Crystal; Space group; System; Method; Remark; Longitudinal sound speed in the polycrystalline material [km s⁻¹]; Polycrystalline shear wave velocity [km s⁻¹]; Debye temperature from elastic wave velocities [K]; measured
face-centered cubic gold; -; -; CHGNet 0.3.0 (machine-learned potential); -; 2.555; 0.655; 84.65; longitudinal speed of sound = 3.24 km/s (polycrystal, 295 K), transverse speed of sound = 1200 m/s (293 K, hard drawn), Debye temperature = 162 K (calorimetric, limit T to 0 K)
beta-tin Si; I41/amd; -; PBE; -; 7.693; 4.220; 562.7; "Si (Fd-3m): longitudinal speed of sound = 8.43 km/s (approximate), transverse speed of sound = 5.35 km/s (298 K, isotropic average from elastic moduli); Si (phase not stated): Debye temperature = 645 K (low temperature limit)"
AlInScN3; P3m1, #156; 25% unlike-species pairs, P3m1 ordering; PBEsol; -; 8.042; 4.642; 696.9; -
RbSb2; Fd-3m, #227; in the KSb2 lattice; PET-OMAD-S (machine-learned potential); -; 3.317; 1.771; 187.8; -
hafnium oxysulfide; P213, #198; -; PET-OMat-S+D3(BJ) (machine-learned potential); -; 5.180; 2.637; 356.6; -
Zr2SrPbO6; Fm-3m, #225; -; MACE-MPA-0 (machine-learned potential); -; 6.465; 3.571; 482.0; -
RhSc; Pm-3m, #221; in the YRh lattice; PET-OMat-S (machine-learned potential); -; 4.146; 2.365; 287.2; unstrained RhSc (CsCl type, Pm-3m): Debye temperature = 409 K (calorimetric, extrapolated to 0 K)
rhenium; Fm-3m, #225; -; PET-MAD-S 1.6 (machine-learned potential); -; 5.131; 3.027; 407.4; Re (P63/mmc): longitudinal speed of sound = 5.3 km/s, transverse speed of sound = 2.89 km/s (ultrasonic), Debye temperature = 415 K (calorimetric, low-temperature specific heat)
NbC; Fm-3m; on the lattice of HfC; SevenNet-0 (machine-learned potential); -; 7.025; 3.989; 567.8; unstrained NbC (NaCl type, Fm-3m): Debye temperature = 740 K (from elastic constants)
MnTiCa2O6; Fm-3m, #225; -; SevenNet-l3i5 (machine-learned potential); not the ground state; 8.399; 4.681; 692.1; -
antiperovskite GaCr3N; Pm-3m, #221; -; SevenNet-0 (machine-learned potential); -; 6.423; 2.700; 406.2; -
CdMg3O4; Pm-3m, #221; -; MACE-MPA-0 (machine-learned potential); -; 7.211; 4.075; 607.6; -